Computed values

V3Cu3Sn2 in P-6m2 by PW91 → DOS at the Fermi level 0.782 states/eV per atom
trigonal Ge3C in P-3m1 by GFN1-xTB (tight binding) → elastic stiffness coefficient c44 35.26 GPa
CoCrS2Br2, sheet by r²SCAN → highest spin moment of any atom 2.650 μB
GaAsP2, sheet, -0.75% uniaxial strain along a shortest lattice vector by PBE → lattice parameter a 3.666 Å, cell length b 21.35 Å, average nearest-neighbor distance 2.344 Å, out-of-plane distance between the outermost atoms 5.253 Å, minimum first-shell distance around P 2.304 Å, d_max from P to its first coordination shell 2.432 Å
trigonal Au3Cu3Sn5Bi in P3m1, +2.4% biaxial strain in the (0001) plane, other dimensions held by LDA → calculated band gap 0.00 eV
monoclinic Hf4CN3 in C2/m, started as C2/m (form 1) by PET-MAD-S 1.6 (machine-learned potential) → formation energy -1.76 eV/atom
beta-Si3N4 by PBE0 → calculated minimum direct band gap 6.771 eV [experiment: Si3N4 (c (cubic), Fd-3m): band gap 4.8 eV]
Sb2Te3 in R-3m, +2% biaxial strain in the (0001) plane by PET-OMat-S+D3(BJ) (machine-learned potential) → volume per atom 31.9 Å³ per atom [experiment: unstrained Sb2Te3 (R-3m): volume 31.24 Å³/atom (diffraction)]
AgAu2Sn in Pmm2 by r²SCAN → volume per atom 18.9 Å³ per atom
cubic CaRh2 in Fd-3m by PET-OMat-S (machine-learned potential) → wavenumber of the lowest-lying optical phonon at the Brillouin zone centre (negative if imaginary) 72.64 cm-1
4H-ZnS, started as P63mc (form 1) by PBE+D3 → formation energy -0.90 eV/atom [experiment: ZnS (phase not stated): formation enthalpy -48.5 kcal/mol (298 K)]
monoclinic ordered W0.5Mo0.5N in C2/m, -0.5% uniaxial strain along [010] by revPBE (remark: doubtful: the average over energy may be far from the value at the Fermi level itself, and can even change the other way) → D(E) averaged from about 0.4 eV below to about 0.4 eV above E_F 0.459 states/eV per atom
MgO by PBE → volume per atom 9.6 Å³ per atom [experiment: volume 9.28 Å³/atom (77 K, diffraction)]
cubic AsTe in Fm-3m, +2.4% uniaxial strain along [111] by PBE+D3 → uniaxial stress σ (positive in tension) 1.124 GPa
monoclinic CdZn2O3 in Cm, +1% uniaxial strain along [010] by HSE06@PBE → calculated band gap 1.75 eV
Hf2N2Te in P-3m1 by SevenNet-0 (machine-learned potential) → G_VRH 50.41 GPa, E_Hill 135.6 GPa, elastic stiffness coefficient c11 215.0 GPa, elastic stiffness coefficient c12 132.4 GPa, elastic stiffness coefficient c13 102.4 GPa, elastic stiffness coefficient c33 213.7 GPa
orthorhombic ordered Sr0.5Ca0.5TiO3 in Cmcm by PBE → formation energy -3.14 eV/atom
rhombohedral PtCoO2 in R-3m by PW91 (remark: doubtful) → D(E) averaged from about 0.2 eV below to about 0.2 eV above E_F 0.154 states/eV per atom, Fermi velocity averaged over the Fermi surface 6.447 10⁵ m/s
1T-SnSe2, +0.75% uniaxial strain along [11-20] by HSE06 → calculated minimum direct band gap 1.315 eV [experiment: unstrained SnSe2 (CdI2 type, P-3m1): smallest direct gap 1.62 eV (single crystal, 300 K, forbidden direct transitions, optical absorption edge)]
HfMoS4 in P-6m2 by PBE+D3(BJ) → volume per atom 19.2 Å³ per atom
rock-salt TiN in Fm-3m, +2% biaxial strain in the (001) plane, other dimensions held by PBEsol → D(E) averaged from about 0.2 eV below to about 0.2 eV above E_F 0.427 states/eV per atom, Fermi velocity averaged over the Fermi surface 6.991 10⁵ m/s, strain-induced change in total energy 16.20 meV per atom, average in-plane stress (σ_xx + σ_yy)/2 (tensile > 0) 13.37 GPa
CuAu-ordered CuInS2 in P-4m2, -2% uniaxial strain along [100] by PET-OMAD-S (machine-learned potential) → strain-induced change in total energy 1.924 meV per atom, uniaxial stress σ (positive in tension) -1.458 GPa
orthorhombic Mo2PtAg in Pmm2, +2% uniaxial strain along [001], other dimensions held by PBE → calculated band gap 0.00 eV
orthorhombic SrSnTi2O6 in Amm2 by PBE → volume per atom 12.7 Å³ per atom
AuCuIn8 in C222, -4.5% biaxial strain in the (001) plane by PBE (remark: doubtful) → D(E) averaged from about 0.2 eV below to about 0.2 eV above E_F 0.417 states/eV per atom
BaCaTi2O6 in P4mm by PBE → formation energy -3.06 eV/atom
layered LiNiO2 in R-3m by PBE → volume per atom 8.6 Å³ per atom
orthorhombic ordered Hf0.25Zr0.25Ti0.5Se2 in Pmm2, +5.4% shear strain between [100] and [010] by HSEsol → calculated band gap 0.43 eV
cubic ordered Mg0.5Zn0.5Pt3O4 in Pm-3 by MACE-MPA-0 (machine-learned potential) → wavenumber of the lowest-lying optical phonon at the Brillouin zone centre (negative if imaginary) 39.74 cm-1
orthorhombic Al2B4N3P3 in Amm2 by HSEsol → calculated minimum direct band gap 1.922 eV
fluorite-type IrO2 by LDA → D(E) averaged from about 0.2 eV below to about 0.2 eV above E_F 0.468 states/eV per atom, Fermi velocity averaged over the Fermi surface 4.560 10⁵ m/s
trigonal Mg4CdZnO6 in P-3m1, +2% uniaxial strain along [11-20] by HSE06@PBE → calculated minimum direct band gap 3.886 eV